Calculated properties

1. triclinic CsTaW<sub>6</sub>SbO<sub>24</sub>(NO<sub>2</sub>) [#1]: r2SCAN+U volume 15 Å³/atom
2. β-Mo<sub>2</sub>N: r2SCAN volume 12 Å³/atom; vs lab value: volume = 11.76 Å³/atom (diffraction)
3. marcasite-type OsSb<sub>2</sub>: r2SCAN+rVV10 volume 21 Å³/atom; vs lab value: volume = 21.26 Å³/atom (diffraction)
4. tetragonal Ni<sub>4</sub>MoO<sub>5</sub> [#87]: r2SCAN+U volume 10 Å³/atom
5. orthorhombic InAl<sub>2</sub>F<sub>7</sub> [#26]: r2SCAN volume 12 Å³/atom
6. Ba3Ir2O9 [R3m]: r2SCAN volume 15 Å³/atom
7. trigonal RbCu<sub>2</sub>PSe<sub>4</sub> [#152]: r2SCAN volume 24 Å³/atom
8. monoclinic Ti<sub>2</sub>Ta<sub>2</sub>N<sub>5</sub> [#12]: r2SCAN volume 11 Å³/atom
9. α-PtO2 [P-3m1]: rev-vdW-DF2 volume 12 Å³/atom
10. tetragonal RaLa<sub>2</sub>ZnTe<sub>5</sub> [#140]: r2SCAN volume 34 Å³/atom
11. orthorhombic TaWN<sub>2</sub> [#62]: r2SCAN volume 10 Å³/atom
12. rhombohedral Cs<sub>4</sub>B<sub>6</sub>Bi<sub>5</sub>Sb<sub>6</sub> [#146]: HSE06 volume 36 Å³/atom